r²SCAN predicts that RaSrHf2O6 (space group Cmcm) has an optical dielectric constant of 4.25, a frequency of the softest optical mode at the Brillouin-zone center of 54 cm-1, a maximum zone-center phonon frequency with LO-TO splitting of 814 cm-1 and an average frequency ω_avg of the polar lattice vibrations of 84 cm-1.
r²SCAN predicts that Ag2 O6 Sr3 (space group Pmmm, #47) has a ΔH_f of -1.78 eV per atom.
PBEsol, from the optical spectrum predicts that Li1 Lu1 Rh2 (space group Fm-3m, #225) (wavelength: 633, thickness: 10) has an intraband plasma energy ħω_p of 4.40 eV.
a learned potential, Reuss's bound at 300 K, on a structure that the potential relaxed and DFT didn't predicts that Ho1 In6 Na1 (space group P4/mmm, #123) has a bulk modulus in the Reuss approximation at room temperature computed with a machine-learned force field of 41.7 GPa.
the Bethe-Salpeter equation (on r²SCAN's bands, from G0W0's gap) gives Na3 O3 Se1 V1 (space group R3c, #161) (gap: G0W0) a computed first bright exciton energy (based on the G0W0 gap) of 3.64 eV.
r²SCAN predicts that Ga1 Pt1 Sr1 (space group Pnma, #62) has a ΔH_f of -0.87 eV per atom.
PBEsol gives InO (indium(II) oxide) (space group I4/mmm, #139) a calculated density of 5.99 g/cm^3.
r²SCAN predicts that KNaTiO3 (space group I4mm) has a ΔH_f of -2.59 eV per atom.
r²SCAN gives Br2 Cl1 Ga1 O6 (space group C2, #5) a net spin moment of 0.00 Bohr magnetons per atom.
Boltzmann equation in PET-MAD (on a structure that the potential relaxed and DFT didn't) predicts that LaCuO2 (space group P63/mmc) (temperature: 300) has a MFP below which phonons contribute 50% of κ_lat at room temperature (ML potential, BTE) of 108.1 nm.
r²SCAN+rVV10 predicts that MgTeCl6 (space group P-31c) has a ΔH_f of -1.31 eV per atom.
HSE06 gives Cl6 Cs3 La1 (space group Fm-3m, #225) a computed smallest direct band-gap energy E_g,dir of 6.08 eV.
r²SCAN predicts that Na3TaO4 (sodium orthotantalate) (space group C2/m, #12) has a ΔH_f of -2.48 eV per atom.
HSE06 predicts that C1 F1 In1 N2 (space group Pmmm, #47) has an optical dielectric constant of 3.08, a frequency of the softest optical mode at the Brillouin-zone center of 129 cm-1 and a maximum zone-center phonon frequency with LO-TO splitting of 2316 cm-1.
r²SCAN, of the electrons alone predicts that Ag1 O1 S1 Y1 (space group P4/nmm, #129) has a linear birefringence of 0.079 and an index of refraction of 2.506.
HSE06 predicts that K1 O2 Sc1 (space group R-3m, #166) has a computed band gap of 5.37 eV.
r²SCAN predicts that Ni1 Si3 Ti3 W2 (space group Amm2, #38) has a net spin moment of 0.00 Bohr magnetons per atom.
r²SCAN gives PbNb2O6 (space group P-31m) a net spin moment of 0.00 Bohr magnetons per atom.
r²SCAN+rVV10 gives Ba1 Bi1 I1 O2 (space group Cmcm, #63) a ΔH_f of -2.07 eV per atom.
optB86b-vdW predicts that GaSnBr3 (space group R-3) has a computed band gap of 1.79 eV.
r²SCAN predicts that Pb1 Pt1 Th1 (space group F-43m, #216) has a calculated density of 13.04 g/cm^3, an energy relative to competing phases of -75 meV/atom and an atomisation energy per atom of 5.85 eV per atom.
r²SCAN+rVV10 predicts that CsAu (caesium auride) (space group P63/mmc, #194) has a volume per atom of 38.7 Å³/atom. Experimentally, CsAu (Pm-3m) has a volume of 38.60 Å³/atom (293 K, diffraction).
r²SCAN predicts that Cu1 Ge2 P3 (space group Cc, #9) has a ΔH_f of -0.14 eV per atom.
r²SCAN+rVV10 predicts that Cs1 O8 S2 Sb1 (space group P1, #1) has a volume per atom of 16.6 Å³/atom.